Simulation summary

With r²SCAN+SOC, we obtain for C1 In2 O1 Zr4 (#164) an average volume per atom of 17.9 Å^3/atom. With optB88-vdW, we obtain for ordered GaP₀.₄As₀.₆ (#160) (remark: doubtful: it includes the strain energy of another functional's geometry) a ΔEf of -0.36 eV atom⁻¹. Calculations on ordered Al₀.₇₅Ga₀.₂₅ (#221) with DFT (PBEsol) (remark: without LO-TO splitting) yield a highest-frequency Γ mode without LO–TO splitting of 295 cm^-1. Calculations on Ag2 Ca4 Ir1 Rh3 (#8) with DFT (PBEsol) yield a calculated band-gap energy of 0.00 eV. With hybrid DFT (HSE06), we obtain for Co2 Mn1 Pb1 (#225) a calculated band-gap energy of 0.00 eV. Calculations on NaLiZnSe2 (P3m1) with DFT (r2SCAN) yield a harmonic mean of the directional hole effective masses of 0.577 m0. With PET-OMat-S (machine-learned potential), we obtain for A15 Mo₃Ir (+2% [111] uniaxial strain, lateral dimensions fixed) a strain energy Es of 6.532 meV per atom and an applied uniaxial stress (σ > 0 for tension) of 6.605 GPa. With DFT (PBEsol), we obtain for Ge1 Pt1 Si2 Sr1 (#42) an average volume per atom of 18.9 Å^3/atom. Calculations on Ag5 Al4 La2 Pt1 (#65) with hybrid DFT (HSE06) yield an average volume per atom of 20.2 Å^3/atom. With HISS, we obtain for Cd1 Pb1 S2 (#166) a calculated band-gap energy of 1.80 eV. With DFT (r2SCAN), we obtain for Ag1 Cd1 Cu1 Si1 Te4 (#82) a ΔEf of -0.23 eV atom⁻¹. With OFR2, we obtain for As3 B2 In2 Sb1 (#8) a density of electronic states g(E) within roughly 0.4 eV on either side of the Fermi level of 0.163 states/eV per atom. With PET-OMAD-S (machine-learned potential), we obtain for CdMg3O4 (Cmmm) a G_Hill of 89.59 GPa, a Young's modulus (Voigt–Reuss–Hill average) of 224.6 GPa, a VRH Poisson's ratio of 0.253, a vL (polycrystal) of 7.382 km/s, an aggregate shear-wave velocity VS of 4.243 km/s and a Debye temperature derived from elastic moduli of 642.8 K. With PET-OMat-S (machine-learned potential), we obtain for Ti3NiPd2Ge3 (Amm2) an average volume per atom of 15.2 Å^3/atom. With DFT (PBEsol), we obtain for Mo1 Pt1 W2 (#123) a ΔEf of -0.05 eV atom⁻¹. With rVV10, we obtain for Bi1 In3 S2 Te4 (#160) a density of electronic states g(E) within roughly 0.2 eV on either side of the Fermi level of 0.298 states/eV per atom. Calculations on Mo1 N1 (#194) with HSE12 yield a calculated band-gap energy of 0.00 eV. When Mo1 N1 (phase not stated) is measured, the band gap is 0 eV (a metal, no gap). Calculations on Hf2 S1 Se1 Te2 (#44) with DFT (PBEsol) yield a density of electronic states g(E) within roughly 0.2 eV on either side of the Fermi level of 0.205 states/eV per atom. With HSEsol, we obtain for Al3 Au6 Nb2 Ta1 (#65) an average volume per atom of 16.3 Å^3/atom. With hybrid DFT (HSE06), we obtain for Al1 Br6 La1 (#225) (remark: doubtful) a harmonic mean of the directional hole effective masses of 1.361 m0. Calculations on tetragonal scheelite LuNbO₄ with RS-DDH+SOC yield a calculated band-gap energy of 5.85 eV. Calculations on Ba1 F6 Si1 (#148) with PET-MAD-S 1.6 (machine-learned potential) (remark: without LO-TO splitting) yield a highest-frequency Γ mode without LO–TO splitting of 740 cm^-1. With hybrid DFT (HSE06), we obtain for luzonite (Cu₃AsS₄) (+3% [100] uniaxial strain, lateral dimensions fixed) a strain energy Es of 5.064 meV per atom and an applied uniaxial stress (σ > 0 for tension) of 2.884 GPa. Calculations on MnP-type PdSi with r²SCAN-L yield an average volume per atom of 15.0 Å^3/atom. As measured, it has a volume of 14.51 Å³/atom (diffraction).